First-principles data

| crystal | symmetry | system | functional | remark | result | observed |
|---|---|---|---|---|---|---|
| Ti2CuPd5 | I4/mmm | - | EAM (force field) | - | volume per atom 15.4 A^3/atom | - |
| TeO2 | C2, no. 5 | under 6 GPa pressure | HSE | - | calculated band gap 4.10 eV | TeO2 (P41212): optical gap 3.69 eV (from a Tauc plot for an indirect gap, at room temperature, by diffuse reflectance, on a powder) |
| Ba2Mn2FeCoP4 | C222 | - | r²SCAN | - | volume per atom 18.0 A^3/atom | - |
| Bi2Te3-type In2Te3 | - | +4.5% strain along [11-20], no Poisson relaxation | optB88-vdW | doubtful: the result may owe much to the strain of another method's geometry | electronic density of states near the Fermi level (within about 0.2 eV) 0.321 states/eV per atom | - |
| Ba3Sc3Ge2SbO14 | P321, no. 150 | - | r²SCAN-L | - | orientationally averaged effective hole mass (harmonic average) 4.728 m_0 | - |
| Sc2NiPtSb2 | P-4m2, no. 115 | - | PET-OMAD-S (machine-learned potential) | - | bulk modulus K 111 GPa | - |
| rock-salt SrO | Fm-3m | +0.5% uniaxial strain along [110] | SG4 | - | energy relative to the unstrained structure 0.149 meV per atom; applied uniaxial stress (σ > 0 for tension) 0.687 GPa | - |
| CdMg2STe2 | C222, no. 21 | - | GGA-PBEsol | - | calculated band gap 0.60 eV | - |
| MgSnN2 | Cm, no. 8 | - | SevenNet-l3i5+D3(BJ) (machine-learned potential) | - | wavenumber of the lowest-lying optical phonon at the Brillouin zone centre (negative if imaginary) 101.5 1/cm | - |
| Pd6AgAu3Sb2 | Cm, no. 8 | - | r²SCAN | doubtful: it relaxed to a cell whose proportions differ from the given one's by over 8%; without LO-TO splitting | highest phonon wavenumber at q = 0 (without LO–TO splitting) 183 1/cm | - |
| Sn4TiS4Se6 | P3m1, no. 156 | +2.25% isotropic strain within the (0001) plane | LDA | - | energy relative to the unstrained structure 8.692 meV per atom; average in-plane stress (tensile positive) 2.588 GPa | - |
| IrAl7 | Cmmm | - | GGA-PBEsol | - | electronic density of states near the Fermi level (within about 0.2 eV) 0.322 states/eV per atom; G_Hill 47.77 GPa; Hill Young's modulus E_H 126.6 GPa; Poisson's ratio (Hill) 0.325; longitudinal sound velocity v_l (polycrystalline) 5.927 km s⁻¹; polycrystalline transverse sound velocity 3.019 km s⁻¹ | - |
| CdCl2 | I-42d | - | GGA-PBEsol | - | wavenumber of the lowest-lying optical phonon at the Brillouin zone centre (negative if imaginary) 42.08 1/cm | - |
| Ti4Cr4C3N | I4mm | - | MACE-MPA-0 (machine-learned potential) | - | E_f -0.74 eV atom⁻¹ | - |
| TaSb2N3 | P4/mmm, no. 123 | - | GGA-PBEsol | - | wavenumber of the lowest-lying optical phonon at the Brillouin zone centre (negative if imaginary) -157.1 1/cm | - |
| CaZnSn | P6_3/mmc, no. 194 | - | HSE | - | E_f -0.52 eV atom⁻¹ | - |
| GaSbSSe3 | P1, no. 1 | - | HSE | - | wavenumber of the lowest-lying optical phonon at the Brillouin zone centre (negative if imaginary) 45.41 1/cm | - |
| Mg2Cu3Si | R-3m, no. 166 | - | HSE | - | E_f -0.21 eV atom⁻¹ | - |
| ScCoPtAg | Pmmm, no. 47 | - | GGA-PBEsol | doubtful: the cell and its end members may not have kept one structure | formation energy referenced to the P4/mmm phases of ScPt2Ag and ScCo2Ag 6.120 meV per atom | - |
| AgCuAl2 | P6_3mc, no. 186 | at the lattice parameters of IrCuAl2 | LAK | - | electronic density of states near the Fermi level (within about 0.2 eV) 0.182 states/eV per atom | - |
| Cu3VSSe3 | R3m | - | GGA-PBEsol | - | orientationally averaged effective hole mass (harmonic average) 0.536 m_0; G_Hill 25.04 GPa; Hill Young's modulus E_H 63.04 GPa; c11 77.06 GPa; c12 25.89 GPa | - |
| CaAl2Ga4 | I4/mmm, no. 139 | - | HSE | - | volume per atom 19.2 A^3/atom | - |
| TaTi2C3 | P4/nmm, no. 129 | - | LDA | - | calculated band gap 0.00 eV | - |
| CdHgZn2Se4 | Amm2, no. 38 | - | Stillinger-Weber (force field) | - | wavenumber of the lowest-lying optical phonon at the Brillouin zone centre (negative if imaginary) 54.88 1/cm | - |